DFT results

| Crystal | Space group | Functional | Remark | Result | measured |
|---|---|---|---|---|---|
| Sc2TaNbO8 | P2 | MACE-MPA-0 (machine-learned potential) | - | shear modulus (Hill average) 65.41 GPa; Young's modulus (Hill average) 173.0 GPa; highest zone-centre vibration of the computed cell 789.7 cm⁻¹; energy of mixing from ScTaO4 and ScNbO4 in the P2/c structure -0.610 meV/atom; Poisson's ratio (Hill average) 0.322; longitudinal speed of sound in a polycrystal 6.638 km/s | - |
| cubic perovskite CsSrF3 | - | GGA-PBEsol | - | shear modulus (Hill average) 21.47 GPa; Young's modulus (Hill average) 55.47 GPa; elastic constant C11 98.86 GPa; elastic constant C12 17.23 GPa; elastic constant C44 13.54 GPa; Poisson's ratio (Hill average) 0.292 | - |
| Ti2HgSn | Pmmm | PET-OMat-S (machine-learned potential) | - | shear modulus (Hill average) 35.75 GPa; Young's modulus (Hill average) 95.91 GPa; Poisson's ratio (Hill average) 0.341; longitudinal speed of sound in a polycrystal 4.051 km/s; transverse speed of sound in a polycrystal 1.988 km/s; elastic Debye temperature 248.9 K | - |
| Ba2SrTi3O9 | P-3m1 | GGA-PBE | - | shear modulus (Hill average) 106.3 GPa; Young's modulus (Hill average) 262.6 GPa; highest zone-centre vibration of the computed cell 734.5 cm⁻¹; Poisson's ratio (Hill average) 0.235; longitudinal speed of sound in a polycrystal 7.370 km/s; transverse speed of sound in a polycrystal 4.336 km/s | - |
| TiHfCN | R-3m | MACE-MPA-0 (machine-learned potential) | - | shear modulus (Hill average) 176.0 GPa; Young's modulus (Hill average) 431.3 GPa; elastic constant C11 490.6 GPa; elastic constant C12 141.0 GPa; elastic constant C13 151.0 GPa; elastic constant C33 490.1 GPa | - |
| NbSiC2 | P63mc | SevenNet-l3i5 (machine-learned potential) | - | shear modulus (Hill average) 65.13 GPa; Young's modulus (Hill average) 176.3 GPa; elastic constant C11 310.0 GPa; elastic constant C12 135.5 GPa; elastic constant C13 148.2 GPa; elastic constant C33 317.9 GPa | - |
| Al2SnO5 | Cmcm | rigid-ion Morse (force field) | - | shear modulus (Hill average) 84.69 GPa; Young's modulus (Hill average) 221.2 GPa; highest zone-centre vibration of the computed cell 930.0 cm⁻¹; Poisson's ratio (Hill average) 0.306; longitudinal speed of sound in a polycrystal 7.895 km/s; transverse speed of sound in a polycrystal 4.174 km/s | - |
| Zn8Se2TeS5 | Pm | PET-MAD-S 1.6 (machine-learned potential) | - | shear modulus (Hill average) 31.37 GPa; Young's modulus (Hill average) 81.36 GPa; highest zone-centre vibration of the computed cell 324.0 cm⁻¹; energy of mixing from Zn4SeTe3 and Zn4SeS3 in the R3m structure 23.67 meV/atom; Poisson's ratio (Hill average) 0.297; longitudinal speed of sound in a polycrystal 4.808 km/s | - |
| Si6GeC2Sn3 | Cm | SevenNet-0 (machine-learned potential) | doubtful: it relaxed to a cell whose proportions differ from the given one's by over 8% | shear modulus (Hill average) 24.63 GPa; Young's modulus (Hill average) 66.01 GPa; highest zone-centre vibration of the computed cell 685.0 cm⁻¹; Poisson's ratio (Hill average) 0.340; longitudinal speed of sound in a polycrystal 4.767 km/s; transverse speed of sound in a polycrystal 2.347 km/s | - |
| ZnCdAl4O8 | F-43m | MACE-MPA-0 (machine-learned potential) | - | shear modulus (Hill average) 75.27 GPa; Young's modulus (Hill average) 197.5 GPa; highest zone-centre vibration of the computed cell 786.7 cm⁻¹; energy of mixing from CdAl2O4 and ZnAl2O4 in the Fd-3m structure 10.78 meV/atom; Poisson's ratio (Hill average) 0.312; longitudinal speed of sound in a polycrystal 7.589 km/s | - |
| HfSiO4 | I41/amd | MACE-MPA-0 (machine-learned potential) | - | shear modulus (Hill average) 105.3 GPa; Young's modulus (Hill average) 272.2 GPa; elastic constant C11 391.1 GPa; elastic constant C12 77.80 GPa; elastic constant C13 141.9 GPa; elastic constant C33 493.4 GPa | Young's modulus 297 GPa (powder, nanoindentation) |
| ScInN2 | I41/amd | GGA-PBEsol | - | shear modulus (Hill average) 114.2 GPa; Young's modulus (Hill average) 286.5 GPa; elastic constant C11 310.3 GPa; elastic constant C12 124.4 GPa | - |
| PbGe2Si9C12 | P3m1 | GFN1-xTB (tight binding) | - | shear modulus (Hill average) 123.5 GPa; Young's modulus (Hill average) 304.8 GPa; highest zone-centre vibration of the computed cell 756.2 cm⁻¹; energy of mixing from PbSi3C4 and GeSi3C4 in the P-43m structure -6.567 meV/atom; Poisson's ratio (Hill average) 0.234; longitudinal speed of sound in a polycrystal 8.995 km/s | - |
| Bi4Te3SSe2 | Pm | MACE-MPA-0+D3(BJ) (machine-learned potential) | - | shear modulus (Hill average) 14.78 GPa; Young's modulus (Hill average) 38.19 GPa; highest zone-centre vibration of the computed cell 210.6 cm⁻¹; energy of mixing from Bi2Te2Se and Bi2S2Se in the P2/m structure 20.63 meV/atom | - |
| Cs4TlIn3I8 | P-3m1 | PET-OMAD-S (machine-learned potential) | - | shear modulus (Hill average) 4.27 GPa; Young's modulus (Hill average) 11.49 GPa; elastic constant C11 14.54 GPa; elastic constant C12 10.55 GPa; elastic constant C13 11.08 GPa; elastic constant C33 19.71 GPa | - |
| MnFeTa2O8 | Cm | PET-OMat-S (machine-learned potential) | - | shear modulus (Hill average) 59.00 GPa; Young's modulus (Hill average) 157.5 GPa; highest zone-centre vibration of the computed cell 871.9 cm⁻¹; energy of mixing from FeTaO4 and MnTaO4 in the C2/m structure 4.457 meV/atom; Poisson's ratio (Hill average) 0.335; longitudinal speed of sound in a polycrystal 6.141 km/s | - |